Simulation summary

formula & space group & case & method & remark & magnetization M [Bohr magnetons per atom] & observed \\
\hline
EuGdBr5 & C2/c & - & PBE+U & - & 2.00 & - \\
YMn3Nb3Ge6 & P6mm & +0.8% biaxial strain in the (0001) plane & r2SCAN & - & 0.56 & - \\
LaCeBr6 & P-6 & +1% uniaxial strain along [11-20] & PBE+D3(BJ)+U & - & 0.12 & - \\
trigonal Mn$_{5}$V$_{5}$Si$_{6}$ & P31m & - & PBE & not the ground state & 0.43 & - \\
monoclinic Ni$_{2}$LiNaO$_{4}$ & C2/m & - & PBE & - & 0.25 & - \\
hexagonal CoMnGe & P6$_{3}$/mmc & - & LDA & - & 1.02 & saturation moment per atom = 0.92 μB (Ni2In type) \\
CsVBr3 & P63/mmc & +4.5% biaxial strain in the (10-10) plane & PBEsol & not the ground state & 0.60 & - \\
tetragonal FeCd$_{2}$SiO$_{5}$ & P4/nmm & - & r2SCAN & - & 0.45 & - \\
MoCrSi2S2 & P2/m & - & PBEsol & not the ground state & 0.16 & - \\
cubic Ni$_{2}$CoMn & F-43m & - & revPBE & - & 1.56 & - \\
orthorhombic Fe$_{2}$BaP$_{2}$I$_{2}$ & Immm & magnetic ordering: ferromagnetic & r2SCAN & - & 0.39 & - \\
orthorhombic NiCoMn$_{2}$ & Pmmm & ε$_{biax}$ = +2.25% in the (100) plane & r2SCAN & - & 0.37 & - \\
rhombohedral NiO & R-3m & - & revPBE & - & 0.00 & - \\
C14 WFe$_{2}$ & - & - & PBE & doubtful & 0.40 & - \\
cubic CoFeVGe & F-43m & ε_[111] = -1.5%, uniaxial & PBEsol & - & 0.48 & unstrained CoFeVGe (alloy, Im-3m): saturation moment per atom = 0.4481 μB (100 K, magnetization isotherm to 3 T) \\
trigonal Sn$_{2}$VSe$_{6}$ & P-3m1 & sheared by +3.38% between the [11-20] and [0001] axes & PBE+D3(BJ) & - & 0.13 & - \\